Calculated properties

1. cubic Ni3Ga (Pm-3m): HSE06 magnetization M 0.30 Bohr magnetons per atom; vs observed: Ni3Ga (Pm-3m): saturation moment per atom 0.029 μB (doped with 0.1 at.% Fe; printed per Fe atom, magnetization)
2. tetragonal AuB (I4/mmm), with the lattice vectors of PtB: PBEsol (remark: without LO-TO splitting) top zone-centre optical mode 1004 cm⁻¹
3. r-BN (R3m), +1% uniaxial strain along [11-20]: r2SCAN+rVV10 min. optical phonon freq. at Γ (imag. as negative) 763.3 cm⁻¹, κl,avg (300 K) 317.1 W/(m·K), lattice contribution to the thermal conductivity normal to the c axis at room temperature 469.7 W/(m·K), isotopically pure lattice thermal conductivity κ_pure at room temperature, averaged over x, y and z 376.6 W/(m·K); vs observed: unstrained BN (hexagonal, P63/mmc): thermal conductivity 390 W/(m K) (in the basal plane, 298 K, bulk); unstrained BN (zincblende, F-43m): thermal conductivity 7.6 W/(cm K) (298 K)
4. rhombohedral Y2LuAlO6 (R-3): r2SCAN density ρ 6.538 g/cm³, nearest-neighbor distance averaged over all atoms 2.011 Å, unit-cell parameter a 5.603 Å, cell length c 13.33 Å, mean bond length between the Y site and its 3 nearest neighbours 2.231 Å
5. triclinic MnHfF6 (P-1): PBEsol volume 17.2 Å³ per atom
6. TaTiHf2Nb2Si4 (P2/m): HSE06 formation enthalpy -0.85 eV per atom
7. MoAg (Amm2): PBEsol min. optical phonon freq. at Γ (imag. as negative) 82.56 cm⁻¹, λe-ph 0.483, electron mean free path λ (300 K) 3.224 nm
8. tetragonal Pd2CuIn (P4/mmm): SCAN near-Fermi-level density of states (DOS, window half-width ≈ 0.2 eV) 0.215 states/eV per atom, average Fermi velocity 6.701 10⁵ m/s
9. tetragonal Pt3Ni2In (P4/mmm): MS0 magnetization M 0.45 Bohr magnetons per atom
10. tetragonal GaAl3N4 (P-4m2), +2% isotropic strain within the (100) plane: GW (G0W0 from r2SCAN) calculated energy gap 4.50 eV; vs observed: Al0.75Ga0.25N (alloy, wurtzite, P63mc): band gap 5.25 eV (film, 300 K, deep-UV photoluminescence)
11. orthorhombic nickel digermanide (Pnnm): HSE06 (remark: without LO-TO splitting) top zone-centre optical mode 276 cm⁻¹
12. LaIn2BiTe4 (P2/m), +3.6% biaxial strain in the (001) plane, other dimensions held: PBEsol E_strain 18.11 meV/atom, mean in-plane stress σ∥ (positive = tensile) 2.277 GPa
13. A15 Ti3Pt: PBEsol formation enthalpy -0.68 eV per atom
14. Heusler TiCu2Al, +1% isotropic strain within the (110) plane: EAM (force field) volume 14.7 Å³ per atom; vs observed: unstrained TiCu2Al (Fm-3m): volume 13.66 Å³/atom (diffraction)
15. orthorhombic Ba2InAlO5 (Imma): SCAN0 calculated energy gap 4.30 eV
16. RbLi2P (R-3m): PET-MAD-S 1.6 (machine-learned potential) volume 23.7 Å³ per atom